First-principles data

GGA-PBEsol run on RaCa2Sb2 [P-3m1] finished: wavenumber of the lowest-lying optical phonon at the Brillouin zone centre (negative if imaginary) = 61.32 1/cm
MS-PBEl run on NbPd2Al3 [P4/mmm], (101) surface, 11.3 Å film finished: electron work function = 4.35 eV
r²SCAN run on Al5 Co2 Ni2 Pt1, (101)-oriented film, slab thickness of about 8 Å, surface indexed in the ordered cell (remark: doubtful) finished: electron work function = 4.21 eV
SOGGA run on Ca1 Pb1 [P4/mmm], (110) facet, slab thickness = 10.1 Å (remark: doubtful) finished: DOS within ~0.2 eV of E_F = 0.494 states/eV per atom
rev-vdW-DF2 run on Ge1 Nb2 O6 [Cc] (remark: doubtful: it includes the strain energy of another functional's geometry) finished: E_f = -2.55 eV per atom
HSE06 run on As3 In8 N5 [P3m1], neutral vacant In site (VIn) (site 4 of 8), 48-atom simulation cell, with respect to the elemental phases (remark: doubtful: it includes the strain energy of another functional's geometry) finished: formation enthalpy = 0.15 eV
SCAN+rVV10 run on SrAu2SiSe4 [I222] (remark: doubtful: it includes the strain energy of another functional's geometry) finished: E_f = -0.77 eV per atom
vdW-DF-cx run on NaCl-type indium arsenide, (110) facet, slab thickness = 8.0 Å finished: DOS within ~0.2 eV of E_F = 0.421 states/eV per atom
r²SCAN run on KLaYMnO5 [Imm2] (remark: doubtful: the cell and its end members may not have kept one structure) finished: formation energy referenced to the Immm phases of KY2MnO5 and KLa2MnO5 = 13.07 meV per atom
LDA run on O1 Sc3 Zr1 [Pm-3m] finished: DOS within ~0.4 eV of E_F = 1.277 states/eV per atom
GGA-PBEsol run on C2 N2 Pb1 S2 [C2/c], neutral vacant N site (VN), simulation box of 28 atoms finished: total magnetization of the cell = 1 μ_B, maximum local spin moment = 0.173 μ_B
LDA run on Ge2 Ni2 Rh1 Sc3 Si1 [Amm2] (remark: doubtful: it includes the strain energy of another functional's geometry) finished: formation energy referenced to the Amm2 phases of Sc3RhNi2Ge3 and Sc3RhNi2Si3 = -21.50 meV per atom
HSE06 run on ilmenite-type MgGeO3 [R-3], Co substituting for Mg, 25% Co finished: calculated largest E_g near the Fermi energy = 4.580 eV, calculated HOMO-LUMO gap = 4.580 eV, total magnetization of the cell = 3 μ_B, maximum local spin moment = 2.673 μ_B; vs experiment: undoped MgGeO3 (Pbca): optical gap = 5.68 eV (polycrystal, 295 K, diffuse reflectance)
GGA-PBEsol run on MnRh2In [P4/mmm], Cd substituting for In, under -1% of biaxial strain in the (001) plane, 1 in 8 finished: DOS within ~0.4 eV of E_F = 0.658 states/eV per atom, spin polarization near the Fermi level = 64.48 %, total magnetization of the cell = 33.09 μ_B, maximum local spin moment = 3.502 μ_B
GGA-PBEsol run on Ag2 F7 Mg1 Sc1 [Imm2], O at the F position (OF) (site 1 of 6), substituted fraction x = 1/28 finished: total magnetization of the cell = 1 μ_B, maximum local spin moment = 0.357 μ_B
r²SCAN run on Pb3SnS4 [Pmn21], N substituting for S (site 2 of 3), 1 in 16 finished: a-axis length = 11.77 Å, unit-cell parameter b = 5.959 Å, unit-cell parameter c = 5.973 Å, mean dopant–neighbour distance over the 6 closest atoms = 2.757 Å, relative change in mean atomic volume = -1.980 %